Calculations on C4H5N3O2 (space group P1) (+3% uniaxial strain along [100]) with DSH yield a calculated E_gap of 5.09 eV.
Calculations on RuRbO3 (space group R-3m) (on the lattice of KRuO3) with HSE06 hybrid DFT yield a calculated E_gap of 0.00 eV.
With MGGAC, we obtain for MoCu2O4 (space group Fd-3m) (remark: doubtful) a directionally averaged hole effective mass (harmonic mean) of 2.547 m_e.
With rev-vdW-DF2, we obtain for ZrSe3 (space group P21/m) a mean atomic volume of 23.9 Å^3/atom. Measurements on it find a volume of 23.89 Å³/atom (diffraction).